DFT (LDA) predicts that RhRu₂ [C2/c] (-2.4% [001] uniaxial strain) has a volume per atom of 13.0 A^3/atom.

Experimentally, unstrained MnO3Ti (R-3) has a volume of 10.89 Å³/atom (diffraction). DFT-r2SCAN gives MnO₃Ti-II (+3% (0001) biaxial strain) a volume per atom of 11.0 A^3/atom.

SevenNet-0+D3(BJ) (machine-learned potential) predicts that AsGa₄P₂Sb [Pmm2] (-1% (100) biaxial strain) has a volume per atom of 22.2 A^3/atom.

DFT-r2SCAN gives Cu₃LiNi₃Sn [Amm2] (-0.8% (100) biaxial strain) a volume per atom of 12.2 A^3/atom.

MACE-MPA-0 (machine-learned potential) predicts that Cd₂PSbSr [P3m1] has a volume per atom of 27.9 A^3/atom.

WC gives CuSbTe₂ [R3̄m] a volume per atom of 24.9 A^3/atom.

PET-MAD-S 1.6 (machine-learned potential) predicts that Ni2In-type Cu₂In has a volume per atom of 14.9 A^3/atom.

As measured, unstrained AsBeLi (P4/nmm) has a volume of 14.57 Å³/atom (diffraction). PBEsol+D3(BJ) predicts that AsBeLi [P4/nmm] (+1.5% (110) biaxial strain) has a volume per atom of 13.8 A^3/atom.

DFT (LDA) gives NbO₆Pb₂Sc [Amm2] a volume per atom of 13.3 A^3/atom.

DFT-PBEsol predicts that O₅SnW [Pm] has a volume per atom of 13.6 A^3/atom.

DFT (LDA) predicts that 1T-Cl₂V (remark: not the ground state) has a volume per atom of 19.5 A^3/atom.

PET-OMAD-S (machine-learned potential) predicts that HgZnS2 [P2] (-2.4% uniaxial strain along [001]) has a volume per atom of 19.6 A^3/atom.

DFT-PBE predicts that In4GaP2Sb3 [R3m] has a volume per atom of 31.0 A^3/atom.

DFT-PBEsol gives Cu₄GeO₈Si [I4̄] a volume per atom of 11.5 A^3/atom.

When LaS (Fm-3m) is measured, the volume is 24.24 Å³/atom (diffraction). DFT-PBEsol predicts that B1 LaS has a volume per atom of 24.5 A^3/atom.

DFT-PBEsol gives Li2GaAlO4 [P-3m1] a volume per atom of 10.3 A^3/atom.

DFT (LDA) gives AgNaTe [P4/nmm] a volume per atom of 23.7 A^3/atom.

DFT-PBEsol predicts that As₃Ga₂In [Imm2] (at 1.5 gigapascals) has a volume per atom of 23.8 A^3/atom.

PET-OMat-S (machine-learned potential) predicts that AgW₃ [P2/m] (-2% [010] uniaxial strain) has a volume per atom of 16.4 A^3/atom.

DFT-PBEsol gives CdS₂Zn [P3m1] (-1.2% (0001) biaxial strain) a volume per atom of 22.0 A^3/atom.

DFT-PBEsol gives As₃GaIn₂ [P3m1] a volume per atom of 26.4 A^3/atom.

DFT-PBE predicts that Mg₂Pb₃S₄Se [R3m] has a volume per atom of 23.9 A^3/atom.

MACE-MPA-0 (machine-learned potential) predicts that IrNiPt₂Si₄ [Pm] (at 8 gigapascals) has a volume per atom of 13.8 A^3/atom.

DFT-PBE predicts that Ge₄SiSn₃ [Amm2] (+0.8% [001] uniaxial strain) has a volume per atom of 28.1 A^3/atom.